When Pt$_{5}$PdCo$_{2}$ in I4/mmm, No. 139 (+1.2% strain applied along the [001] axis) is calculated with AM05, the near-Fermi-level density of states (DOS, window half-width ≈ 0.2 eV) is 1.478 states/eV per atom, the spin polarization P close to the Fermi level is -49.36 % and the largest single-site spin moment (m$_{max}$) is 1.968 μ_B.

We ran mBEEF on Zr2CS MAX phase in P63/mmc (-3% biaxial strain in the (10-10) plane) and found that its near-Fermi-level density of states (DOS, window half-width ≈ 0.2 eV) is 0.178 states/eV per atom.

We ran DFT-PBEsol on blue gold (In$_{2}$Au) (+1.6% strain applied along the [111] axis) and found that its near-Fermi-level density of states (DOS, window half-width ≈ 0.2 eV) is 0.347 states/eV per atom, its average electron speed at the Fermi level is 11.41 10⁵ m/s and its uniaxial stress (+ tensile, − compressive) is 0.741 GPa.

We ran r²SCAN+SOC on AgCuTi$_{4}$ in P4/mmm, No. 123 and found that its near-Fermi-level density of states (DOS, window half-width ≈ 0.2 eV) is 0.555 states/eV per atom.

We ran rVV10 on Zn$_{2}$PdMo in P4/mmm, No. 123 and found that its near-Fermi-level density of states (DOS, window half-width ≈ 0.2 eV) is 0.522 states/eV per atom and its average electron speed at the Fermi level is 5.310 10⁵ m/s.

When GaZnMg in P6$_{3}$/mmc, No. 194 is calculated with DFT-r2SCAN, the near-Fermi-level density of states (DOS, window half-width ≈ 0.2 eV) is 0.279 states/eV per atom, the direction-averaged Drude plasma frequency is 8.300 eV, the in-plane Drude plasma frequency is 7.085 eV, the intraband plasma frequency ω$_{p}$ (E ∥ c) is 10.31 eV, the ρ$_{0λ}$ averaged over transport directions is 9.170 10⁻¹⁶ Ω m² and the basal-plane ρλ is 11.37 10⁻¹⁶ Ω m².

We ran DFT (LDA) on Ni$_{2}$LuSi$_{2}$ in I4/mmm, No. 139 (-2% strain applied along the [100] axis) and found that its near-Fermi-level density of states (DOS, window half-width ≈ 0.2 eV) is 0.627 states/eV per atom.

When Zn$_{3}$Si in Pmmm, No. 47 (at the lattice parameters of Cu$_{3}$Si) is calculated with DFT-HSE06, the near-Fermi-level density of states (DOS, window half-width ≈ 0.2 eV) is 0.229 states/eV per atom and the average electron speed at the Fermi level is 13.95 10⁵ m/s.

When ScZr2N2 in Immm is calculated with DFT-r2SCAN, the near-Fermi-level density of states (DOS, window half-width ≈ 0.2 eV) is 0.532 states/eV per atom, the direction-averaged Drude plasma frequency is 4.301 eV and the ρ$_{0λ}$ averaged over transport directions is 12.43 10⁻¹⁶ Ω m².

We ran DFT-PBEsol on Sc$_{3}$Se$_{2}$Te$_{2}$ in C2/m, No. 12 and found that its near-Fermi-level density of states (DOS, window half-width ≈ 0.2 eV) is 0.380 states/eV per atom, its VRH shear modulus G is 33.65 GPa, its polycrystalline Young's modulus (Hill) is 82.43 GPa, its ν$_{H}$ is 0.225, its polycrystalline longitudinal elastic wave velocity v$_{l}$ is 4.248 km/s and its polycrystalline transverse sound velocity is 2.531 km/s.

When trimanganese silicide (Mn$_{3}$Si) in Fm$\bar{3}$m, No. 225 is calculated with DFT-PBEsol (remark: doubtful), the near-Fermi-level density of states (DOS, window half-width ≈ 0.2 eV) is 0.991 states/eV per atom, the average electron speed at the Fermi level is 1.813 10⁵ m/s, the spin polarization P close to the Fermi level is 72.13 % and the largest single-site spin moment (m$_{max}$) is 2.206 μ_B. As measured, it has an ordered moment of 1.72 μB (for Mn, the larger of two Mn sites' moments, at a low temperature, by neutron diffraction, on a single crystal).

We ran DFT-PBEsol on Ni$_{2}$ZrSi$_{2}$ in I4/mmm, No. 139 ((001) in-plane biaxial strain of +1.2%) and found that its near-Fermi-level density of states (DOS, window half-width ≈ 0.2 eV) is 0.555 states/eV per atom, its energy relative to the unstrained structure is 2.648 meV per atom and its mean in-plane stress σ$_{∥}$ (positive = tensile) is 2.750 GPa.